When trigonal ordered Cd0.2Zn0.8S (space group #156) (+1% (0001) biaxial strain) is calculated with r2SCAN, the calculated smallest direct gap is 1.995 eV. When Cd0.2Zn0.8S (alloy, F-43m) is measured, the band gap is 3.25 eV (film, 190 nm, optical absorption). We ran GFN1-xTB (tight binding) on 2H-WSe2 (space group #194) (shear strain of +1.5% between the [1-100] and [0001] directions) and found that its calculated smallest direct gap is 1.970 eV. Experiment gives WSe2 (P63/mmc) a smallest direct gap of 1.69 eV (as the energy of the A exciton, extrapolated to 0 K, by reflectance contrast spectroscopy, on a flake 20 nm thick). When phase III KNO3 (+2% [1-100] uniaxial strain) is calculated with HSE06@PBE, the calculated smallest direct gap is 5.091 eV. When Ge5SiN8 (space group R-3m) (-2.4% uniaxial strain along [1-100]) is calculated with HSE06@PBE, the calculated smallest direct gap is 3.209 eV. We ran PW91 on stannite-type InZn2CuS4 and found that its calculated smallest direct gap is 0.890 eV. When tetragonal ZnBaAsF (space group #129) is calculated with PBEsol, the calculated smallest direct gap is 0.218 eV. We ran HSE06@PBE on 10H-SiC (space group #156) and found that its calculated smallest direct gap is 4.173 eV. Measurements on SiC (3C, F-43m) find a smallest direct gap of 6.0 eV (298 K). When hexagonal AlBNP (space group #187) (biaxially strained by +2% in the (0001) plane, cell otherwise fixed) is calculated with HSE06@PBE, the calculated smallest direct gap is 0.835 eV.